With PET-OMAD-S (machine-learned potential), we obtain for zinc-blende mercuric selenide in F$\bar{4}$3m (+4.5% biaxial strain in the (001) plane, other dimensions held) (remark: without LO-TO splitting) a highest zone-center phonon of 101 cm⁻¹. Experiment gives unstrained HgSe (F-43m) a highest zone-centre phonon of 133 cm⁻¹ (90 K, Raman scattering).
Calculations on PbSn$_4$S$_5$ in I4/mmm with DFT (PBE) (remark: without LO-TO splitting) yield a highest zone-center phonon of 212 cm⁻¹.
Calculations on wurtzite indium(III) nitride in P6$_3$mc with DFT (PBEsol) (remark: without LO-TO splitting) yield a highest zone-center phonon of 560 cm⁻¹. Experimentally, InN (F-43m) has a highest zone-centre phonon of 457 cm⁻¹ (film, Raman scattering).
Calculations on TaW$_2$Mo in Pmmm with PET-MAD-S 1.6 (machine-learned potential) (remark: without LO-TO splitting) yield a highest zone-center phonon of 223 cm⁻¹.
With DFT-LDA, we obtain for CdTe in Fm-3m (on the lattice of MnTe) (remark: without LO-TO splitting) a highest zone-center phonon of 182 cm⁻¹. As measured, unstrained CdTe (F-43m) has a highest zone-centre phonon of 141 cm⁻¹ (Raman scattering).
Calculations on CdZrO$_3$ (cadmium zirconate) in Pm$\bar{3}$m with DFT (PBEsol) (remark: without LO-TO splitting) yield a highest zone-center phonon of 619 cm⁻¹.
Calculations on Li6AsO5Cl in F-43m with DFT (PBEsol) (remark: without LO-TO splitting) yield a highest zone-center phonon of 812 cm⁻¹.
With SevenNet-0+D3(BJ) (machine-learned potential), we obtain for CdI2-type tin(IV) selenide (+1.5% biaxial strain in the (0001) plane) (remark: without LO-TO splitting) a highest zone-center phonon of 190 cm⁻¹.